First-principles data

Compound  Symmetry  Case  experiment  Method  Remark  Result
Mg2AgAu3Zn10  Cm  -  -  N12  -  D(E) averaged from about 0.4 eV below to about 0.4 eV above E_F 0.274 states/eV per atom
K2LiBi  Cmcm  -  -  DFT-HSE06  -  calculated lowest direct bandgap 0.965 eV
ScGeTaO6  P4_2nm  -  -  SevenNet-0 (machine-learned potential)  -  K_0 194 GPa
LaPd  Pnma  -  -  PET-OMat-S (machine-learned potential)  -  Voigt–Reuss–Hill shear modulus 15.79 GPa; VRH-averaged elastic modulus E 43.89 GPa; ν_H 0.389; v_L (polycrystal) 3.318 km/s; transverse wave speed c_T in a polycrystalline solid 1.412 km/s; Debye characteristic temperature from elastic data 161.0 K
Ni2Ru3  Immm  -  -  SevenNet-l3i5 (machine-learned potential)  -  Voigt–Reuss–Hill shear modulus 69.11 GPa; VRH-averaged elastic modulus E 191.2 GPa; ν_H 0.383; v_L (polycrystal) 5.783 km/s; transverse wave speed c_T in a polycrystalline solid 2.516 km/s; Debye characteristic temperature from elastic data 361.7 K
LiNbRhTl  F-43m  -  -  DFT-PBEsol  doubtful  static dielectric constant 40.8
La3Ni4Ga2  C2/m  +1.6% biaxial strain in the (100) plane  unstrained La3Ni4Ga2 (C2/m): volume 19.89 Å³/atom (diffraction)  MACE-MPA-0 (machine-learned potential)  -  cell volume per atom 20.1 Å³/atom
K2NiF4-type Ca2SiO4  -  -  Ca2SiO4 (P21/c): volume 12.32 Å³/atom (diffraction)  DFT (LDA)  -  cell volume per atom 10.3 Å³/atom
MgHg3STe3  Amm2  -  -  DFT-r2SCAN  -  cell volume per atom 32.6 Å³/atom
wurtzite MnTe  P6_3mc  -1% biaxial strain in the (10-10) plane  unstrained MnTe (P63/mmc): volume 25.70 Å³/atom (300 K, diffraction)  SevenNet-0 (machine-learned potential)  not the ground state  cell volume per atom 32.3 Å³/atom
CuCr2SnO6  R3  -  -  DFT-r2SCAN  -  magnetization M 0.50 Bohr magnetons per atom
YCrFeCoC  Pmmm  -3% biaxial strain in the (001) plane  -  DFT-PBEsol  -  cell volume per atom 11.5 Å³/atom
NiPd2CuSn4  C2/m  -  -  SG4  -  D(E) averaged from about 0.2 eV below to about 0.2 eV above E_F 0.468 states/eV per atom
Zr4Al  I4/mmm  -  -  vdW-DF2  doubtful: it includes the strain energy of another functional's geometry  formation energy per atom -0.13 eV/atom
WInOBr4  C2/m  -4.5% biaxial strain in the (100) plane, other dimensions held  -  r2SCAN+rVV10  -  D(E) averaged from about 0.2 eV below to about 0.2 eV above E_F 0.752 states/eV per atom
Sn2VReS8  Imm2  -  -  HSE06+D3(BJ)  doubtful  calculated lowest direct bandgap 0.733 eV
LaMn2  Fd-3m  -  -  r2SCAN+rVV10  not the ground state  formation energy per atom 0.13 eV/atom
ZrTiPd2Cu2Al2  P-4m2  +2.25% uniaxial strain along [001]  -  DFT-r2SCAN  -  cell volume per atom 15.1 Å³/atom
SnSi5N8  F-43m  -  -  GLLB-SC  doubtful  direction-averaged hole mass m_h (harmonic mean) 1.024 m_0
CuAlTe2  I-42d  -  a = 5.976, c = 11.8 Å (chalcopyrite, 298 K), density 5.5 g/cm³ (chalcopyrite)  DFT-HSE06  -  lattice constant a 6.073 Å; unit cell dimension c 12.02 Å; mass per unit volume 5.181 g/cm^3; average distance from each atom to its closest neighbor 2.614 Å; d_min(Cu–first shell) 2.607 Å; distance from Cu to its farthest first-shell neighbor 2.607 Å
CdSn3Zn2O6  Cmm2  -  -  rev-vdW-DF2  -  cell volume per atom 17.6 Å³/atom
Li2MgGeTe4  I-4  -  -  DFT-PBEsol  doubtful  average electron effective mass 0.61 m_0
NbO2  Fm-3m  -  NbO2 (distorted rutile (alpha), I41/a): bulk modulus 230 GPa (powder, equation of state from x-ray diffraction)  DFT-r2SCAN  doubtful: a missing or small moment may come from starting with too little spin, or none  K_0 286 GPa
AgZnIn2  R-3m  -1.2% biaxial strain in the (0001) plane  -  DFT-r2SCAN  -  strain perpendicular to the (0001) plane 0.979 %
Rb2BaCd2Se4  C2/m  -  -  DFT-PBEsol  -  Voigt–Reuss–Hill shear modulus 10.25 GPa; VRH-averaged elastic modulus E 26.03 GPa; ν_H 0.269; v_L (polycrystal) 2.604 km/s; transverse wave speed c_T in a polycrystalline solid 1.463 km/s
Pd2Ni2GeSi  P4mm  -  -  DFT-HSE06  -  calculated energy gap 0.00 eV
Ba2NiO2F2  I4/mmm  -  -  DFT-PBEsol  -  formation energy per atom -2.54 eV/atom
monoclinic AgSbS2  C2/c  +2.4% biaxial strain in the (100) plane, other dimensions held  -  DFT-PBEsol  -  average electron effective mass 0.66 m_0
Rb2PdNiH6  P-3m1  -  -  BLYP  doubtful: it includes the strain energy of another functional's geometry  formation energy per atom -0.18 eV/atom
Rb4MoS4  P-43m  +3.6% shear strain between [110] and [001]  -  DFT-r2SCAN  -  direction-averaged hole mass m_h (harmonic mean) 2.352 m_0; highest spin magnetic moment among all atomic sites 1.475 μB; elastic strain energy 0.939 meV/atom; shearing stress 0.247 GPa
alpha-Mg2C3  -  +2% biaxial strain in the (001) plane  -  DFT-PBEsol  doubtful  direction-averaged hole mass m_h (harmonic mean) 1.228 m_0
CCl2F2  Fdd2  at 1 GPa  -  rev-vdW-DF2  -  average electron effective mass 2.45 m_0